r2SCAN+rVV10, from the optical spectrum predicts that ReYC [P4_2/mmc] has a Drude plasma energy ħω_p of 4.12 eV. r2SCAN+rVV10 gives ThNa2Sb2 [P-3m1] a larger of the average electron and hole effective masses of 0.74 m₀. HSE predicts that SmOCl [R-3m] (remark: 4f levels left out) has a computed bandgap energy of 5.5 eV. When SmOCl (tetragonal layered, DyOCl-type, P4/nmm) is measured, the optical gap is 4.74 eV (powder, diffuse reflectance spectroscopy). GGA-PBEsol predicts that Hf2NCl2 [P-3m1] has a crystallographic density Dx of 8.19 g cm⁻³ and a DOS at EF of 0.22 per eV per atom. r²SCAN gives ZrSc [Pmmn] a net magnetization of 0.0 μ_B/atom. r2SCAN+rVV10 predicts that beta-PtO2 [Pnnm] has a crystallographic density Dx of 11.84 g cm⁻³, a formation energy ΔEcp relative to the most competing phases of -169 meV atom⁻¹ and a cohesive energy (E_coh) of 4.61 eV/atom. As measured, PtO2 (phase not stated) has a density of 10200 kg/m³ (298 K). GGA-PBEsol predicts that Ca2Na2N [P-3m1] has a resistivity ρ at 300 K of 8 μΩ cm. r²SCAN gives ThCl2 [R-3m] a lowest plasma energy ħω_p over all polarisations of 0.40 eV, a flat-surface absorptance averaged over the solar spectrum of 50 %, a negative of the ratio of the real to the imaginary part of the permittivity at 633 nm of 1.09, a reflectance (633 nm) of 61 % and a luminous transmittance in daylight (10 nm film) of 84 %. r²SCAN gives Zr2SiAs3 [P-4m2] a ρ(300 K) for 8 nm × 8 nm wire from r2SCAN of 43.0 μΩ cm. r2SCAN+U predicts that Mn5(HPO4)2(PO4)2·4H2O [C2/c] has a formation energy per atom of -1.9 eV/atom. r2SCAN with independent particles and HSE06's gap, where absorption reaches 1 per μm gives GaLuS2 [R3m] (remark: by direct transitions alone, 1.27 eV above the indirect gap) a threshold energy hν for an absorption coefficient of 1 per micron of 2.98 eV. r²SCAN predicts that RbH4Cl5 [I-4] has a net magnetization of 0.0 μ_B/atom.